Simulation summary

NaOsO3 in Pnma; GGA-PBE; lattice constant a 5.420 Å; lattice constant b 7.629 Å; lattice constant c 5.373 Å; vs measured: a = 5.383, b = 7.576, c = 5.324 Å (powder, X-ray diffraction at ambient conditions, on the paper's own axes)
VCl3 in R-3; rev-vdW-DF2; lattice constant a 5.945 Å; lattice constant c 17.268 Å; vs measured: a = 6.045, c = 17.45 Å (X-ray diffraction)
Na2Mg(CO3)2 in R-3; vdW-DF2; lattice constant a 4.994 Å; lattice constant c 16.641 Å; vs measured: a = 4.939, c = 16.382 Å (single crystal, synchrotron single-crystal XRD)
ZrCl3 in P6_3/mcm; PBE+D3; lattice constant a 6.354 Å; lattice constant c 6.008 Å; vs measured: a = 6.36 Å (β-TiCl3 type, X-ray diffraction)
PrPt2 in Fd-3m; r2SCAN+D4; lattice constant a 7.768 Å; vs measured: a = 7.709 Å (diffraction)
orthorhombic NdGaO3; revTPSS; lattice constant a 5.540 Å; lattice constant b 7.747 Å; lattice constant c 5.442 Å; vs measured: a = 5.495, b = 7.687, c = 5.418 Å (diffraction, on the paper's own axes)
LaTe3 in Cmcm; rev-vdW-DF2; lattice constant a 4.414 Å; lattice constant b 26.363 Å; lattice constant c 4.415 Å; vs measured: a = 4.404, c = 4.421 Å (single crystal, synchrotron X-ray diffraction, on the paper's own axes)
1T-TiSe2 in P-3m1; rev-vdW-DF2; lattice constant a 3.519 Å; lattice constant c 6.000 Å; vs measured: a = 3.54, c = 6.01 Å (1T)
RbCaF3 in Pm-3m; BLYP; lattice constant a 4.549 Å; vs measured: a = 4.452 Å
rhombohedral LaAlO3 in R-3c; r2SCAN+D3; lattice constant a 5.350 Å; lattice constant c 13.069 Å; vs measured: a = 3.778 Å (perovskite, pseudocubic one-formula cell)
IrSb3 in Im-3; GGA-PBE; lattice constant a 9.394 Å; vs measured: a = 9.253 Å (skutterudite, 298 K)
AlB2-type MnB2; GGA-PBEsol; lattice constant a 2.985 Å; lattice constant c 2.880 Å; vs measured: a = 3.009, c = 3.039 Å
half-Heusler HfNiSn in F-43m; r2SCANh; lattice constant a 6.064 Å; vs measured: a = 6.091 Å (powder XRD)
BaCrO4 in Pnma; rVV10; lattice constant a 9.134 Å; lattice constant b 5.557 Å; lattice constant c 7.349 Å; vs measured: a = 9.103, b = 5.526, c = 7.337 Å (diffraction, on the paper's own axes)
Pb2MnO4 in P-421c; GGA-PBEsol; lattice constant a 12.756 Å; lattice constant c 5.117 Å; vs measured: a = 12.773, c = 5.142 Å (diffraction)
spinel Tm2CdS4; GGA-PBE; lattice constant a 11.178 Å; vs measured: a = 11.1 Å (spinel)
Pd2Ga in Pnma; DFT-LDA; lattice constant a 5.424 Å; lattice constant b 4.001 Å; lattice constant c 7.694 Å; vs measured: a = 5.493, b = 4.064, c = 7.814 Å (diffraction, on the paper's own axes)
Ba3Ho2P4S16 in Pbcn; r2SCAN+rVV10; lattice constant a 19.078 Å; lattice constant b 10.231 Å; lattice constant c 12.578 Å; vs measured: a = 19.088, b = 10.248, c = 12.565 Å (293 K, diffraction, on the paper's own axes)
ErBiW2O9 in Pnma; HSE; lattice constant a 31.971 Å; lattice constant b 5.631 Å; lattice constant c 3.929 Å; vs measured: a = 32.112, b = 5.64, c = 3.958 Å (293 K, diffraction, on the paper's own axes)
Al; vdW-DF-cx; lattice constant a 4.029 Å; vs measured: a = 4.049 Å (fcc)
Sc5Pb3 in P6_3/mcm; HSE06+D3; lattice constant a 8.350 Å; lattice constant c 6.030 Å; vs measured: a = 8.467, c = 6.158 Å (diffraction)
CsErZnTe3 in Cmcm; r2SCAN+D4; lattice constant a 4.369 Å; lattice constant b 16.933 Å; lattice constant c 11.575 Å; vs measured: a = 4.36, b = 16.706, c = 11.534 Å (153 K, diffraction, on the paper's own axes)
MgB4 in Pnma; RPBE; lattice constant a 5.515 Å; lattice constant b 4.422 Å; lattice constant c 7.489 Å; vs measured: a = 5.464, b = 4.428, c = 7.472 Å (diffraction, on the paper's own axes)
CsCl-type HoRh; GGA-PBEsol; lattice constant a 3.356 Å; vs measured: a = 3.388 Å
InI in Cmcm; optB86b-vdW; lattice constant a 4.778 Å; lattice constant b 12.716 Å; lattice constant c 4.805 Å; vs measured: a = 4.75, b = 12.76, c = 4.91 Å (diffraction, on the paper's own axes)
Zn3In2S6 in P3m1; RPBE; lattice constant a 3.960 Å; lattice constant c 18.831 Å; vs measured: a = 3.87, c = 18.9 Å (diffraction)
spinel Na2WO4; rev-vdW-DF2; lattice constant a 9.141 Å; vs measured: a = 9.13 Å (298 K, time-of-flight neutron powder diffraction)
Li3Al2 in R-3m; PBE+D3; lattice constant a 4.364 Å; lattice constant c 13.699 Å; vs measured: a = 4.508, c = 14.259 Å
Ir3Ge7-type Mo3Sb7; SCAN; lattice constant a 9.560 Å; vs measured: a = 9.569 Å (Guinier X-ray powder diffraction)
α-ZrSi in Pnma; r2SCAN+rVV10; lattice constant a 6.990 Å; lattice constant b 3.787 Å; lattice constant c 5.308 Å; vs measured: a = 6.993, b = 3.784, c = 5.3 Å (powder, Debye-Scherrer XRD, on the paper's own axes)
layered perovskite Nd2Ti2O7; r2SCAN+rVV10; lattice constant a 7.663 Å; lattice constant b 5.472 Å; lattice constant c 13.030 Å; cell angle β 98.53 degrees; vs measured: a = 7.675, b = 5.466, c = 13.005 Å (monoclinic layered perovskite, ceramic, X-ray diffraction, on the paper's own axes)
Cs2ZnGe3Se8 in P212121; GGA-PBEsol; lattice constant a 7.550 Å; lattice constant b 12.633 Å; lattice constant c 17.544 Å; vs measured: a = 7.576, b = 12.619, c = 17.654 Å (293 K, diffraction, on the paper's own axes)